Simulation summary

1. ScTiRu6B in P42/mmc: SevenNet-0 (machine-learned potential) shear modulus (VRH average) 29.66 GPa, VRH Young's modulus 85.21 GPa, highest zone-center phonon frequency of the computed cell 557.8 cm⁻¹, energy per atom referenced to the F4̄3m atomic arrangement -7.913 meV/atom, polycrystalline Poisson's ratio ν (Hill average) 0.437, longitudinal sound speed in the polycrystalline material 5.379 km s⁻¹
2. RbScTe₂ (rubidium scandium telluride) in #194: SevenNet-0 (machine-learned potential) shear modulus (VRH average) 11.74 GPa, VRH Young's modulus 30.49 GPa, c11 39.82 GPa, c12 16.34 GPa, c13 17.79 GPa, c33 44.40 GPa
3. Sn6Ge5Pb in P3m1: PET-MAD-S 1.6 (machine-learned potential) shear modulus (VRH average) 21.14 GPa, VRH Young's modulus 55.03 GPa, c11 73.08 GPa, c12 31.63 GPa, c13 29.18 GPa, c33 91.92 GPa
4. Mg4P2BrCl in I-4: MACE-MPA-0 (machine-learned potential) shear modulus (VRH average) 6.72 GPa, VRH Young's modulus 18.67 GPa, c11 29.47 GPa, c12 27.51 GPa, c13 24.54 GPa, c33 45.05 GPa
5. Fe₂AsBr in #160: MACE-MPA-0 (machine-learned potential) (remark: not the ground state; doubtful: it relaxed to a cell whose proportions differ from the given one's by over 8%) shear modulus (VRH average) 20.19 GPa, VRH Young's modulus 52.89 GPa, c11 55.44 GPa, c12 20.07 GPa, c13 44.48 GPa, c33 169.5 GPa
6. intermetallic Ti₇Sn in #139: MACE-MPA-0 (machine-learned potential) shear modulus (VRH average) 31.29 GPa, VRH Young's modulus 85.19 GPa, c11 155.4 GPa, c12 49.50 GPa, c13 96.73 GPa, c33 129.9 GPa
7. SrN₆ (strontium nitride) in #11: PET-OMat-S (machine-learned potential) shear modulus (VRH average) 14.47 GPa, VRH Young's modulus 38.42 GPa, polycrystalline Poisson's ratio ν (Hill average) 0.328, longitudinal sound speed in the polycrystalline material 4.538 km s⁻¹, vt (polycrystal) 2.298 km s⁻¹, Debye temperature from elastic constants 311.9 K
8. double perovskite Ba2MnMoO6 in Fm-3m: r2SCAN shear modulus (VRH average) 67.87 GPa, VRH Young's modulus 174.5 GPa, c11 207.5 GPa, c12 99.80 GPa, c44 79.26 GPa, largest on-site spin moment 4.457 Bohr magnetons; vs experiment: ordered moment 3.87 μB (for Mn, in a non-collinear model, at 1.5 K, by neutron diffraction, on a powder)
9. Ir₈Si (iridium silicide) in #139, lattice parameters set to Ni₈Si values: MACE-MPA-0 (machine-learned potential) shear modulus (VRH average) 392.0 GPa, VRH Young's modulus 1067 GPa, c11 1826 GPa, c12 921.7 GPa, c13 1066 GPa, c33 1732 GPa
10. LaZrNbO₆ (lanthanum zirconium niobium oxide) in #163, lattice parameters set to LaTiNbO₆ values: SevenNet-l3i5 (machine-learned potential) shear modulus (VRH average) 50.80 GPa, VRH Young's modulus 138.7 GPa, c11 283.4 GPa, c12 178.7 GPa, c13 132.6 GPa, c33 174.4 GPa
11. La4ScGa3O12 in P-1, on the lattice of La4AlGa3O12: PBEsol shear modulus (VRH average) 89.24 GPa, VRH Young's modulus 234.8 GPa, polycrystalline Poisson's ratio ν (Hill average) 0.316, longitudinal sound speed in the polycrystalline material 6.763 km s⁻¹, vt (polycrystal) 3.511 km s⁻¹
12. L12-ordered AgCu₃: LDA shear modulus (VRH average) 56.27 GPa, VRH Young's modulus 152.5 GPa, c11 211.9 GPa, c12 157.3 GPa, c44 90.91 GPa, polycrystalline Poisson's ratio ν (Hill average) 0.355
13. FrRbMnF₅ (francium rubidium manganese fluoride) in #47: Hartree-Fock shear modulus (VRH average) 10.31 GPa, VRH Young's modulus 26.40 GPa, largest on-site spin moment 3.629 Bohr magnetons, polycrystalline Poisson's ratio ν (Hill average) 0.281, longitudinal sound speed in the polycrystalline material 2.862 km s⁻¹, vt (polycrystal) 1.581 km s⁻¹
14. intermetallic Co₂Pd₃Ni₂ in #160: EAM (force field) shear modulus (VRH average) 58.56 GPa, VRH Young's modulus 157.5 GPa, c11 261.6 GPa, c12 128.7 GPa, c13 114.1 GPa, c33 287.8 GPa
15. Zn₂SiTe₄ in #121: r2SCAN shear modulus (VRH average) 20.34 GPa, VRH Young's modulus 50.79 GPa, c11 53.29 GPa, c12 16.09 GPa, c13 28.79 GPa
16. AlSeF in #2, lattice parameters set to AlTeF values: optPBE-vdW shear modulus (VRH average) 7.13 GPa, VRH Young's modulus 15.63 GPa, polycrystalline Poisson's ratio ν (Hill average) 0.096